DFT results

Task: estimate the LDA result for a sheet of ZrPbS2Se2.
Answer: electronic DOS in a window of about ±0.2 eV centered on the Fermi energy 0.224 states/eV per atom

Task: estimate the PW91 result for ordered Cd₂Ge₀.₅Si₀.₅O₄ (P3m1) (remark: doubtful: it includes the strain energy of another functional's geometry).
Answer: formation energy from the elements -1.5 eV atom⁻¹

Q: What does PBE give for Pd₃PtNiSi₅ (P4mm) (fixed Co₃PtNiSi₅ cell)?
A: The electronic DOS in a window of about ±0.2 eV centered on the Fermi energy is 0.291 states/eV per atom.

Q: What does rev-vdW-DF2 give for B6N5As (P-62m)?
A: The atomic volume is 10 Å^3/atom.

Task: estimate the PBE result for hexagonal MnPtGa (collinear AFM, moments changing sign from one (10-10) plane to the next).
Answer: magnetization M 0.0 μB per atom
In experiments on MnPtGa (P63/mmc), the saturation moment per atom is 1.1 μB (single crystal, 2 K, SQUID-VSM magnetometry).

Task: estimate the r²SCAN result for Mg4S2SeTe (P3m1).
Answer: CBM effective mass 0.26 m_e

Task: estimate the RPBE result for ordered Ba₀.₇₅Sr₀.₂₅O (Pm-3m).
Answer: calculated minimum vertical band gap 2.475 eV

Q: What does LDA give for a sheet of MgGeSe3 (on the lattice of CdGeSe3) (remark: doubtful)?
A: The electron work function is 6.7 eV.

Q: What does PBEsol give for TaIrCo₂ (P4/mmm) (at p = 15 GPa)?
A: The atomic volume is 12 Å^3/atom.

Q: What does rev-vdW-DF2 give for SnZnTe₂ (Pmmn) (at p = 4 GPa)?
A: The atomic volume is 26 Å^3/atom.

Task: estimate the PBE result for K4LiInF8 (C2/m).
Answer: atomic volume 18 Å^3/atom

Task: estimate the PBE+D3(BJ) result for In₆TeSSe₄ (Cm) (-3.6% (001) biaxial strain).
Answer: elastic strain energy 13.45 meV/atom and average of the two in-plane principal stresses (tension taken as positive) -2.171 GPa

Q: What does PBE give for B2 BeCo (remark: without LO-TO splitting)?
A: The maximum zone-center phonon frequency (no LO-TO splitting) is 523 1/cm.

Task: estimate the PBEsol result for a sheet of NiO2 (+3% biaxial strain in its plane).
Answer: E_vac − E_VBM 8.0 eV

Task: estimate the PET-OMAD-S+D3(BJ) (machine-learned potential) result for ScIn4Al3N8 (Pm) (remark: without LO-TO splitting).
Answer: maximum zone-center phonon frequency (no LO-TO splitting) 756 1/cm

Q: What does PBE give for Na₂CuF₄ (P2₁/c)?
A: The shortest Na–neighbor distance in the first coordination shell is 2.311 Å and the maximum first-shell Na–neighbour separation r_max is 2.695 Å.

Q: What does r²SCAN give for Tl₂CdSe₂O₆ (R-3m) (remark: doubtful)?
A: The CBM effective mass is 0.76 m_e.

Q: What does PBEsol give for PdNiGe₂ (Pmn2₁) (under +5.4% shear between [100] and [001])?
A: The electronic DOS in a window of about ±0.2 eV centered on the Fermi energy is 0.322 states/eV per atom, the elastic strain energy is 9.262 meV/atom and the shear stress σs is 3.733 GPa.

Q: What does revPBE give for TiIrO3 (R3c) (at 5 GPa)?
A: The magnetization M is 0.2 μB per atom.

Q: What does r²SCAN give for ScTaO₄ (scandium tantalate) (Cmc2₁) (remark: doubtful)?
A: The directional harmonic mean hole mass ⟨1/mh*⟩⁻¹ is 1.481 m_e.

Q: What does PBEsol give for MnP-type nickel monosilicide (Pnma)?
A: The a is 5.080 Å, the unit-cell parameter b is 3.378 Å, the cell length c is 5.504 Å, the mass per unit volume is 6.103 g/cm3, the mean distance to the closest neighbouring atom is 2.264 Å and the shortest Ni–neighbor distance in the first coordination shell is 2.264 Å.
Experimentally, it has a = 5.182, b = 3.334, c = 5.619 Å (powder X-ray diffraction, on the paper's own axes) and a density of 5.86 g/cm³ (B31 (MnP type)).

Task: estimate the PBE result for MgCd₅S₃Te₃ (Pm) (+2.4% (001) biaxial strain).
Answer: average of the two in-plane principal stresses (tension taken as positive) 1.762 GPa

Q: What does HSE06@PBE give for tetragonal magnesium fluoride (-1% (001) biaxial strain)?
A: The calculated minimum vertical band gap is 9.405 eV.
In the lab, unstrained MgF2 (P42/mnm) shows a band gap of 12.2 eV.

Q: What does SevenNet-0 (machine-learned potential) give for ordered Sr₀.₅Ca₀.₅FeO₂ (I4/mmm)?
A: The minimum optical phonon frequency ω_min at the Γ point (imaginary modes negative) is -154.9 1/cm.

Task: estimate the LDA result for CsCdAs₃O₆ (R3) (remark: doubtful: it includes the strain energy of another functional's geometry).
Answer: formation energy from the elements -1.4 eV atom⁻¹

Task: estimate the PBE result for Cu2InScO4 (P-3m1) (+0.75% biaxial strain in the (11-20) plane) (remark: doubtful).
Answer: directional harmonic mean hole mass ⟨1/mh*⟩⁻¹ 2.626 m_e

Q: What does PBE give for cubic barium yttrium tantalate (uniaxial [110] strain of +1%)?
A: The atomic volume is 15 Å^3/atom.

Q: What does PET-OMAD-S (machine-learned potential) give for cubic CsPbBr3 (Pm-3m) (+5.4% shear strain between [110] and [001])?
A: The minimum optical phonon frequency ω_min at the Γ point (imaginary modes negative) is -25.70 1/cm.

Task: estimate the rev-vdW-DF2 result for Bi₂FeAlO₆ (Pmm2) (+1% (001) biaxial strain) (remark: not the ground state; doubtful).
Answer: CBM effective mass 2.25 m_e

Task: estimate the PBE result for RbBSe₃ (P2₁/c) (+0.8% (100) biaxial strain).
Answer: atomic volume 30 Å^3/atom
In experiments on unstrained RbBSe3 (P21/c), the volume is 26.77 Å³/atom (diffraction).

Q: What does PET-OMat-S (machine-learned potential) give for Sr2TiCrO6 (P4/mmm)?
A: The VRH shear modulus G is 92.42 GPa, the E_Hill is 231.8 GPa, the C11 is 262.7 GPa, the C12 is 111.8 GPa, the C13 is 106.8 GPa and the C33 is 238.4 GPa.

Q: What does PBEsol give for AlB2-type yttrium diboride (uniaxial [11-20] strain of -2%)?
A: The electronic DOS in a window of about ±0.2 eV centered on the Fermi energy is 0.340 states/eV per atom, the average band velocity magnitude at EF is 5.990 10⁵ m/s, the elastic strain energy is 5.728 meV/atom and the uniaxial normal stress (compression negative) is -7.601 GPa.